Simulation summary

As measured, Cu2CdSnS4 (I-42m) has a band gap of 1.41 eV. r2SCAN gives stannite-type Cu₂CdSnS₄ a calculated widest gap near the Fermi level of 0.476 eV and a calculated gap between filled and empty levels of 0.288 eV. PBE predicts that the (11-20) facet of BeZnS₂ [R3m, No. 160] (7.2 Å thin film) has an ionization potential of 6.33 eV. PBEsol predicts that Al3PAs2 [I-4m2] has a hole mass (harmonic mean over directions) of 0.267 m_e, a shear modulus (Hill average) of 41.24 GPa, a Young's modulus (Hill average) of 105.0 GPa, an elastic constant C11 of 140.3 GPa and an elastic constant C12 of 32.74 GPa. PET-OMAD-S (machine-learned potential) predicts that S-site Br (site 1 of 6) in CdZn₅S₆ [P3m1, No. 156] (site fraction 1/18) has a substitution energy of 0.93 eV. PBE gives the (010) facet of Na₂Te [Pnma, No. 62] (9.6 Å thin film) a surface energy of 0.29 J/m². WC predicts that In₄As₂PSb [P-42m, No. 111] (remark: doubtful: it includes the strain energy of another functional's geometry) has an energy of mixing from In4P3Sb and In4As3Sb in the P-43m structure of 1.863 meV/atom. Experiment gives Sb2Te3 (R-3m) a volume of 31.24 Å³/atom (diffraction). LDA predicts that Sb₂Te₃ [R-3m, No. 166] has a volume of 30.9 Å³ per atom. rev-vdW-DF2 gives a sheet of ZrPtP2F2 [Pm] (1 layer) a calculated band gap of 0.00 eV. PBE predicts that a (101) film of Hf2Ge (about 8 Å thick, with Al for the outermost Hf) has a density of states within about 0.2 eV of the Fermi level of 0.411 states/eV per atom. In experiments on GeSe (Pnma), the work function is 5.27 eV (photoemission). PBEsol predicts that a sheet of rhombohedral GeSe [R3m] (5 layers) (remark: doubtful) has a work function of 5.24 eV. PBE gives the (001) facet of RuCo [P2/m, No. 10] (19.1 Å thin film) (remark: doubtful) a net magnetic moment of 0.52 μB per atom. r2SCAN+D3(BJ) predicts that an atomically thin sheet of TiSn₃S₇Se [Cm, No. 8] (layer number N = 1) has a calculated smallest direct gap of 0.817 eV. PBEsol gives a neutral Pt vacancy in SnPtS₂Te₂ [Cm, No. 8] (24-atom supercell, referenced to the pure elements) a formation energy of 1.80 eV. PBEsol predicts that a (100) slab of MoO₂ (~9 Å thick, outermost O replaced by Se) (remark: doubtful) has a net magnetic moment of 0.32 μB per atom. PBEsol predicts that In3GaPSbAs2 [Pm] has a formation energy of -0.16 eV per atom. HSE06@PBE predicts that ordered Mg₀.₅Zn₀.₅Cl₂ [P-4m2, No. 115] has a calculated widest gap near the Fermi level of 5.637 eV and a calculated gap between filled and empty levels of 5.637 eV. PET-OMat-S (machine-learned potential) predicts that the (001) facet of ZrAs₂ [Pnma, No. 62] (13.5 Å thin film) has a surface energy of 1.17 J/m². PBE gives the (010) facet of Zr₂NbN₃ [Immm, No. 71] (9.1 Å thin film) (remark: doubtful) a density of states within about 0.2 eV of the Fermi level of 0.447 states/eV per atom. PET-OMat-S (machine-learned potential) gives TaV2C3 [P-62c] a volume of 10.0 Å³ per atom. LDA predicts that Mg3SSe2 [P3m1] (remark: doubtful: it includes the strain energy of another functional's geometry) has a formation energy of -1.35 eV per atom. PBEsol gives a neutral O vacancy in zincblende CdO (32-atom cell, O-rich growth conditions) a formation energy of 2.36 eV. PET-OMAD-S+D3(BJ) (machine-learned potential) predicts that Sc₄In₂YGaN₈ [Immm, No. 71] has a bulk modulus of 196 GPa. rVV10 gives a sheet of MnFePBr [Pmm2] (4 layers) a density of states within about 0.2 eV of the Fermi level of 0.672 states/eV per atom, a spin polarisation near the Fermi level of 41.28 % and a largest spin moment on one atom of 2.443 μB. LDA predicts that the (11-20) facet of InAlAsSb [P3m1, No. 156] (4.3 Å thin film) has a surface energy of 0.47 J/m². PBEsol gives a (11-20) slab of InBP₂ (around 7 Å in thickness, indices relative to the ordered structure's axes, outermost P exchanged for N) an electron affinity of 4.12 eV. PET-OMat-S (machine-learned potential) predicts that TiTaV2O8 [P2/m] has a highest zone-centre vibration of the computed cell of 767.5 cm⁻¹. r2SCAN gives the (11-20) facet of NaRuO₂ [R-3m, No. 166] (4.7 Å thin film) (remark: doubtful: it includes the strain energy of another functional's geometry) a surface energy of 1.54 J/m². PBEsol predicts that a neutral O vacancy (site 1 of 3) in TiSi3O8 [Cmmm] (24-atom cell) has a calculated widest gap near the Fermi level of 1.121 eV and a calculated gap between filled and empty levels of 0.778 eV. r2SCAN+D3(BJ)-ATM gives the (11-20) surface of LiNbO2 [P63/mmc] (4.3 Å film) a calculated smallest direct gap of 0.415 eV. PBEsol gives Hg2ZnSTe2 [Imm2] a formation energy of -0.24 eV per atom. r2SCAN predicts that h-TiAl₂ has a density of states within about 0.2 eV of the Fermi level of 0.402 states/eV per atom. PBE gives GaIn₂PAs₂ [I-4m2, No. 119] a volume of 26.6 Å³ per atom.